DFT results

formula	symmetry	case	experiment	method	volume [A^3/atom]
SrBi2O4	C2/m	+2% uniaxial strain along [001]	-	HSE06+D3(BJ)	17.4
tetragonal AuAlTe2	I-42d, tetragonal	-	-	DFT-PBEsol	29.5
tetragonal La2Co2AlSi	P4mm, tetragonal	-	-	AM05	19.8
antiperovskite tetrairon nitride	-	-	Fe4N (P-43m): volume 10.89 Å³/atom (diffraction)	DFT-r2SCAN	10.9
orthorhombic In2Al2NAs3	Amm2, orthorhombic	-	-	DFT (LDA)	21.1
tetragonal Pb2MgS2Se	I4/mmm, tetragonal	-	-	DFT-r2SCAN	24.9
hexagonal LiLuZn	P-62m, hexagonal	-	-	DFT-HSE06	20.8
hexagonal sodium zinc antimonide	P6_3/mmc, hexagonal	-	NaZnSb (P4/nmm): volume 24.61 Å³/atom (diffraction)	DFT-PBEsol	25.5
tetragonal ordered CuSn0.5Si0.5P2	I-4, tetragonal	-	-	DFT-r2SCAN	19.3
orthorhombic NbW	Cmmm, orthorhombic	-	-	CHGNet 0.3.0 (machine-learned potential)	17.1
monoclinic In2TeS4	C2/m, monoclinic	under biaxial strain of -2.25% in the (001) plane	-	HSE06+D3	26.7
rhombohedral ordered GaP0.2As0.2Sb0.6	R3m, rhombohedral	under biaxial strain of +1.6% in the (10-10) plane	-	DFT-HSE06	26.6
orthorhombic NbVNi2	Imma, orthorhombic	-	-	PET-OMat-S (machine-learned potential)	13.4
GaAl2P2N	Imm2	-	-	LAK	17.1
hexagonal Co4PtNi	P6/mmm, hexagonal	-	-	r²SCAN+rVV10	11.7
tetragonal Mg3Se2Te	I-4m2, tetragonal	-	-	DFT-PBEsol	28.4